trigonal ordered AlP0.5As0.5 (P3m1) was studied in PET-OMat-S+D3(BJ) (machine-learned potential), where its volume per atom equals 21.5 Å^3/atom.
Within LDA, monoclinic YGaAl2N4 (C2/m) (uniaxial [100] strain of +1%) is found to have a volume per atom of 10.0 Å^3/atom.
tetragonal ordered Ta0.5Nb0.5N (P4/mmm) was studied in LDA, where its volume per atom equals 10.3 Å^3/atom.
Within PBE, cubic CaSO4 (F-43m) (uniaxial [111] strain of +2%) is found to have a volume per atom of 25.9 Å^3/atom. Experimentally, unstrained CaSO4 (Cmcm) has a volume of 12.73 Å³/atom (diffraction).